Simulation summary

| crystal | symmetry | case | theory | result | lab value |
|---|---|---|---|---|---|
| Bi₂Ge₂S₅ | P-3m1, no. 164 | - | r2SCAN+D4 | magnetization M 0.00 Bohr magnetons per atom | - |
| BiInO₂ (01-18) | R-3m, no. 166 | - | r2SCAN+rVV10 | specific surface energy 0.98 J m⁻² | - |
| Heusler Co₂NbAl | - | - | r2SCAN meta-GGA | largest atom-resolved magnetic moment 1.20 Bohr magnetons; magnetic polarization J 0.45 T; Fermi-level spin polarization magnitude 100 %; ferromagnetic stabilization energy relative to the lowest competing magnetic order 125 meV per magnetic atom | ordered moment = 0.67 μB (for Co), saturation moment per atom = 0.338 μB (L2_1) |
| delafossite CuInO2 | R-3m | - | r2SCAN+rVV10 | incompressibility 144 GPa | - |
| Th₃Sn₂N₂ (111) | C2/m, no. 12 | - | r2SCAN+rVV10 | specific surface energy 1.07 J m⁻² | - |
| Hf₂GaSi | P2₁/m, no. 11 | - | r2SCAN meta-GGA | incompressibility 145 GPa | - |
| Mg4PtCu | I422 | compare: mixture | PBEsol against the same mixture relaxed again | energy above the competing phase assemblage at the GGA-PBEsol level 15 meV per atom | - |
| Na6(SO4)2ClF | Fm-3m | - | r2SCAN meta-GGA | mass density 2.53 g cm⁻³; decomposition energy (negative if stable) -3 meV per atom; cohesive energy of the solid 4.17 eV/atom | density = 2.505 g/cm³ (sulphohalite, calculated from unit cell, X-ray) |
| B2 CoAl | Pm-3m | double counting: fixed, bands: r2scan, kelvin: 600 | r2SCAN+DMFT at 600 K with a fixed double counting | spectral weight on magnetic ions normalised to the total at the poorer edge of the DMFT energy gap, assigned 0 if there is no gap or a broad band sets it 0.00 % | - |
| Sb8Se3S9 | P-1 | - | AMSET (on r2SCAN's bands) | μ_n in the cell 37.3 cm² V⁻¹ s⁻¹; hole mobility (μ_h) of the cell's absorber 8.4 cm² V⁻¹ s⁻¹ | - |
| Zr2CuSi | Pmn21 | - | r2SCAN meta-GGA | mass density 6.35 g cm⁻³; cohesive energy of the solid 5.59 eV/atom; DOS at E_F 0.806 per eV per atom | - |
| Ba₂VO₄ | P2₁/c, no. 14 | element: Li | r2SCANh | average binding energy per Li atom in the voids 0.31 eV; average Li intercalation voltage 0.31 V; ΔV/V_0 on Li insertion 1.7 %; moles of Li atoms taken up per mole of host formula units 1; calculated energy gap E_g of the lithium-filled host 2.03 eV | - |